{"formula": "Al2CaO4", "sg": "#4", "case": "compare: structure", "xc": "RPBE", "GGA-RPBE atomic volume [Å³/atom]": 13.68, "energy of formation E_f at the RPBE level [eV/atom]": -2.876, "experiment": "Al2CaO4 (P21/c): volume 12.76 Å³/atom (diffraction), formation enthalpy -2323 kJ/mol, or -3.4394 eV/atom (298 K)"}
{"formula": "Ag7Sn3", "sg": "#11", "case": "compare: elements", "xc": "RPBE", "GGA-RPBE atomic volume [Å³/atom]": 20.85, "energy of formation E_f at the RPBE level [eV/atom]": 0.013}
{"formula": "Ag6Pt", "sg": "#166", "case": "compare: mixture", "xc": "RPBE", "GGA-RPBE atomic volume [Å³/atom]": 18.25, "energy of formation E_f at the RPBE level [eV/atom]": 0.036}
{"formula": "Pd3Se4", "sg": "#227", "case": "compare: mixture", "xc": "RPBE", "GGA-RPBE atomic volume [Å³/atom]": 22.12, "energy of formation E_f at the RPBE level [eV/atom]": -0.223}
{"formula": "C2SiV4", "sg": "#63", "case": "compare: mixture", "xc": "RPBE", "GGA-RPBE atomic volume [Å³/atom]": 11.19, "energy of formation E_f at the RPBE level [eV/atom]": -0.512}
{"formula": "Li8Ag5", "sg": "I-43m", "case": "compare: mixture", "xc": "RPBE", "GGA-RPBE atomic volume [Å³/atom]": 17.80, "energy of formation E_f at the RPBE level [eV/atom]": -0.202}